First-principles data

Calculations on the Ti-Pt compound TiPt₃ (space group I4/mmm, tetragonal) with r²SCAN yield a cell volume per atom of 15.2 A^3/atom. As measured, TiPt3 (P-3m1) has a volume of 14.61 Å³/atom (diffraction).